DFT results

r2SCAN predicts that β-calcium pentafluoroaluminate has a volume of 12.9 Å³ per atom. When CaAlF5 (C2/c) is measured, the volume is 13.09 Å³/atom (diffraction).
r²SCAN+rVV10 predicts that Rb2CrBr4 in P21/c has a volume of 34.2 Å³ per atom.
r2SCAN gives orthorhombic SrCaC₂O₆ in No. 26 a volume of 12.3 Å³ per atom. Experiment gives it a volume of 12.24 Å³/atom (diffraction).
PBE predicts that orthorhombic Er₃LaCO₄ in No. 36 has a volume of 15.0 Å³ per atom.
PBE gives CsVOS2 in Pbcm a volume of 30.7 Å³ per atom.
r2SCAN gives cubic BiPtLi₂ in No. 216 a volume of 17.3 Å³ per atom.
r2SCAN predicts that tetragonal NiAs₂O₄ in No. 135 has a volume of 13.7 Å³ per atom.
r²SCAN+U gives tetragonal VFe₂O₅ in No. 91 a volume of 12.4 Å³ per atom.
r2SCAN gives CoCrAs2S2 in P21 a volume of 15.9 Å³ per atom.
r2SCAN gives cubic Co₄Cu₃NaO₁₂ in No. 204 a volume of 8.7 Å³ per atom.
PBE predicts that W4Al in R-3m has a volume of 15.9 Å³ per atom.
PBE+U gives Ba2CoSbO6 in C2/c a volume of 13.8 Å³ per atom.
r²SCAN0 predicts that cubic SiO₂ (silicon(IV) oxide) in No. 224 has a volume of 8.8 Å³ per atom. In experiments on SiO2 (P3121), the volume is 12.58 Å³/atom (diffraction).
r2SCAN predicts that hexagonal Rh₃SrLi₂ in No. 191 has a volume of 17.0 Å³ per atom.
r2SCAN gives tetragonal Be₄Ni₅B in No. 83 a volume of 8.5 Å³ per atom.
r2SCAN gives NaLaW2O8 in I-4 a volume of 13.8 Å³ per atom.